Calculated properties

r²SCAN run on N5Ti4Zr (#71) finished: density of states within about 0.2 eV of the Fermi level = 0.403 states/eV per atom
rev-vdW-DF2 run on monoclinic GaInO3(001) slab (#12), 17.7-Å-thick slab finished: calculated band gap = 0.57 eV [experimental value: bulk GaInO3 (β-Ga2O3 type, C2/m): band gap = 3.3 eV (approximate)]
optB88-vdW run on ε-InSe (P-6m2), sheet, 2 layers finished: mean electron mass = 0.15 electron masses
r²SCAN+D3(BJ) run on Ga2Se3TeTl2 (#160), Sb_Se defect (site 3 of 3), doped with 8.33% antimony finished: calculated gap between filled and empty levels = 0.000 eV
GGA-PBE run on In5Mg (#189) finished: lattice constant a = 5.828 Å, lattice constant c = 5.401 Å, density = 6.254 g/cm³, mean distance to the nearest neighbour = 3.319 Å, shortest distance between two atoms = 3.311 Å
PET-OMat-S (machine-learned potential) run on GeS3SeSn (#1), Cl_S defect (site 1 of 3), 1/18 substitution finished: substitution energy = -0.37 eV
r²SCAN run on Bi2CaMn(100) slab (#129), 9.0-Å-thick slab (remark: not the ground state) finished: density of states within about 0.2 eV of the Fermi level = 0.593 states/eV per atom, spin polarisation near the Fermi level = 6.96 %, largest spin moment on one atom = 3.695 μB
r²SCAN+D3(BJ) run on MoSe4Ta (#164), I_Se defect (site 2 of 4), 1/24 substitution finished: density of states within about 0.4 eV of the Fermi level = 0.304 states/eV per atom
DFT-LDA run on Bi3Se4, S_Se defect (3-fold site) in a sheet, 1/16 substitution (remark: doubtful) finished: work function = 4.73 eV
MACE-MPA-0+D3(BJ) (machine-learned potential) run on CdHgSSe (#156) (remark: without LO-TO splitting) finished: top optical phonon = 237 cm⁻¹
PET-OMAD-S (machine-learned potential) run on SiSn(0001) slab (#187), 14.1 Å thick hydrogen-passivated film finished: surface energy relative to the bulk and H2 molecules = 0.423 J/m²
r²SCAN run on O2Ti(B), (001) face, 18.8-Å-thick slab finished: surface energy = 0.63 J/m² [experimental value: TiO2 (rutile, P42/mnm): mean surface energy = 2.2 J/m² (calorimetry)]
GGA-PBEsol run on MgO, (110) thin film, film thickness ~7 Å finished: lattice constant a = 2.977 Å, lattice constant b = 4.210 Å, mean distance to the nearest neighbour = 2.041 Å, height between the outermost atoms = 5.888 Å
GGA-PBE run on CdNa2Si(110) slab (#216), 7.4-Å-thick slab (remark: doubtful) finished: density of states within about 0.2 eV of the Fermi level = 0.270 states/eV per atom
GGA-PBEsol run on BaH2 (Pnma), Sc substituting for Ba, 1 in 8 finished: largest spin moment on one atom = 0.086 μB
GGA-PBE run on CaMnSi(100) slab (#129), 9.8-Å-thick slab finished: mean distance to the nearest neighbour = 2.551 Å, distance between the film's outermost nuclei = 8.266 Å, shortest distance between two atoms = 2.286 Å
PET-OMat-S+D3(BJ) (machine-learned potential) run on InGa5Se4S2 (Cm) finished: volume = 24.3 Å³ per atom
GGA-PBE run on InAlN2 (P3m1), (11-20) surface, 9.9 Å film finished: electron affinity = 4.21 eV
HSE06@PBE run on AlGa2As3 (P3m1), (11-20) surface, 8.0 Å film finished: calculated band gap = 1.72 eV
GGA-PBE run on GeO2(001) slab (#96), 9.1-Å-thick slab finished: surface energy = 1.41 J/m²
optB86b-vdW run on CdIn2Se4(101) slab (#121), 10.6-Å-thick slab finished: electron affinity = 4.93 eV
EAM (force field) run on CoNiPd2(110) slab (#25), 8.5-Å-thick slab finished: surface energy = 1.59 J/m²
GGA-PBEsol run on GeSi7 (I-42m), neutral Si vacancy (site 1 of 3), 32-atom cell, Ge-rich (remark: doubtful: it includes the strain energy of another functional's geometry) finished: defect formation energy = 3.46 eV
PBE+D3 run on Lu2O3(0001) slab (#164), 5.6-Å-thick slab finished: ionization potential = 6.30 eV
GGA-PBEsol run on Al3AsNP(11-20) slab (#156), 3.7-Å-thick slab finished: surface energy = 0.36 J/m²
GGA-PBEsol run on Ge2SiSn(110) slab (#122), 8.2 Å thick hydrogen-passivated film finished: calculated smallest direct gap = 1.096 eV
PET-OMat-S (machine-learned potential) run on BCMg (#187), neutral V_B defect, pure-element reservoirs, 36-atom supercell finished: defect formation energy = 1.62 eV
GGA-PBEsol run on MnNbSi2(001) slab (#4), 9.5-Å-thick slab finished: work function = 3.46 eV
rev-vdW-DF2 run on MoS4W (#187), P_S defect (next to 3 Mo), -1% (0001) epitaxial strain, dopant fraction 1/16 finished: calculated widest gap near the Fermi level = 0.685 eV, calculated gap between filled and empty levels = 0.000 eV [experimental value: undoped MoS4W (alloy, P63/mmc): band gap = 1.4 eV (photoluminescence at ambient conditions)]
r²SCAN run on HfN4Ti2Zr (#2) finished: lattice constant a = 3.124 Å, lattice constant b = 5.367 Å, lattice constant c = 5.420 Å
GGA-PBE run on GePb3Sn2 (#156) finished: density of states within about 0.2 eV of the Fermi level = 0.223 states/eV per atom
GGA-PBEsol run on MoN2Ta (#174), Nb_Mo defect (site 2 of 3), 1/9 substitution finished: lattice constant a = 5.141 Å, lattice constant c = 5.743 Å, mean distance from the doped site to its 6 nearest neighbours = 2.147 Å, change in volume per atom = 0.334 %